At the LDA level, Na3Sb in Pmm2, No. 25 shows a DOS within ~0.2 eV of EF of 0.256 states/eV per atom and a mean carrier speed at the Fermi energy of 6.770 10⁵ m/s.
At the PBEsol level, a 2D form of HfTiSe2Te2 (+1% uniaxial strain along the shortest lattice vector) (remark: doubtful) shows a DOS within ~0.2 eV of EF of 0.281 states/eV per atom.
According to PBEsol, Au2Cu2InSn in I4mm, No. 107 has a DOS within ~0.2 eV of EF of 0.295 states/eV per atom.
At the WC level, ScRuZn2 in Fm-3m, No. 225 shows a DOS within ~0.2 eV of EF of 1.088 states/eV per atom and a mean carrier speed at the Fermi energy of 3.300 10⁵ m/s.
According to PBEsol+SOC, β-LiAl in Fd-3m, No. 227 has a DOS within ~0.2 eV of EF of 0.185 states/eV per atom and a mean carrier speed at the Fermi energy of 5.386 10⁵ m/s.
According to SCAN, FeCo3 in Pmmm, No. 47 has a DOS within ~0.2 eV of EF of 0.542 states/eV per atom, a mean carrier speed at the Fermi energy of 4.859 10⁵ m/s, a degree of spin polarisation around EF of -53.54 % and a largest on-site spin moment of 2.752 μB.
According to PBEsol, Hf4C3N in R-3m, No. 166 has a DOS within ~0.2 eV of EF of 0.152 states/eV per atom.
At the PBEsol level, ScTaB2 in Pmn21, No. 31 (-0.75% (010) biaxial strain) shows a DOS within ~0.2 eV of EF of 0.506 states/eV per atom, an energy relative to the unstrained structure of 2.074 meV atom⁻¹ and a mean in-plane normal stress in the tension-positive convention of -3.668 GPa.
According to PBEsol, CuSbS2 in R-3m, No. 166 has a DOS within ~0.2 eV of EF of 0.173 states/eV per atom and a mean carrier speed at the Fermi energy of 4.812 10⁵ m/s.
At the WC level, MnFe2Co in P3m1, No. 156 shows a DOS within ~0.2 eV of EF of 1.289 states/eV per atom, a mean carrier speed at the Fermi energy of 2.658 10⁵ m/s, a degree of spin polarisation around EF of 4.57 % and a largest on-site spin moment of 1.300 μB.
According to optB88-vdW, Ag2FBr in Amm2, No. 38 (under an applied pressure of 4 GPa) has a DOS within ~0.2 eV of EF of 0.041 states/eV per atom.
At the r²SCAN level, Cu2Sb in P4/nmm (-0.5% uniaxial strain along [110]) shows a DOS within ~0.2 eV of EF of 0.272 states/eV per atom, an energy relative to the unstrained structure of 0.096 meV atom⁻¹ and a longitudinal stress in uniaxial tension (+) or compression (−) of -0.412 GPa.
At the MS2 level, HfTiC2 in R-3m, No. 166 shows a DOS within ~0.2 eV of EF of 0.133 states/eV per atom.
At the PBE level, AuIn4 in Ccce shows a DOS within ~0.2 eV of EF of 0.376 states/eV per atom.
According to PBEsol, ZrVMo2Si4 in Pmm2 (on the lattice of ZrTiMo2Si4) has a DOS within ~0.2 eV of EF of 0.587 states/eV per atom.
At the PBEsol level, WRuCuAl in Pmmm, No. 47 (under an applied pressure of 5 GPa) shows a DOS within ~0.2 eV of EF of 0.468 states/eV per atom and a mean carrier speed at the Fermi energy of 5.161 10⁵ m/s.
According to PBEsol, TiTaGe2 in Cmmm, No. 65 has a DOS within ~0.2 eV of EF of 0.512 states/eV per atom and a mean carrier speed at the Fermi energy of 4.414 10⁵ m/s.
At the PBEsol level, BaCrSb2 in I4/mmm shows a DOS within ~0.2 eV of EF of 0.784 states/eV per atom and a largest on-site spin moment of 3.956 μB.
At the PBE level, Zr2V3N5 in R-3m (on the lattice of Zr2Nb3N5) (remark: doubtful) shows a DOS within ~0.2 eV of EF of 0.921 states/eV per atom, a degree of spin polarisation around EF of 19.84 % and a largest on-site spin moment of 1.366 μB.
At the optB88-vdW level, ReSSe in P63mc, No. 186 shows a DOS within ~0.2 eV of EF of 0.908 states/eV per atom.
According to PBE, Ni in Fm-3m has a DOS within ~0.2 eV of EF of 1.637 states/eV per atom, a mean carrier speed at the Fermi energy of 2.903 10⁵ m/s, a degree of spin polarisation around EF of -79.05 %, a shear modulus (VRH average) of 94.88 GPa, a VRH Young's modulus of 245.2 GPa and an elastic constant C11 of 275.3 GPa. As measured, it has a shear modulus of 76 GPa (fcc), a Young's modulus of 200 GPa (fcc, 298 K) and a C11 of 261.4 GPa (single crystal, 4 K, 10 MHz pulse-echo).
According to PBE+D3(BJ), MoWP2I2 in P-6m2, No. 187 (under an applied pressure of 1 GPa) has a DOS within ~0.2 eV of EF of 0.648 states/eV per atom.
At the LAK level, NiW2 in Fm-3m, No. 225 shows a DOS within ~0.2 eV of EF of 1.221 states/eV per atom and a mean carrier speed at the Fermi energy of 3.813 10⁵ m/s.
At the PBE level, Ga3N2As in Imm2, No. 44 (remark: doubtful) shows a DOS within ~0.2 eV of EF of 0.049 states/eV per atom.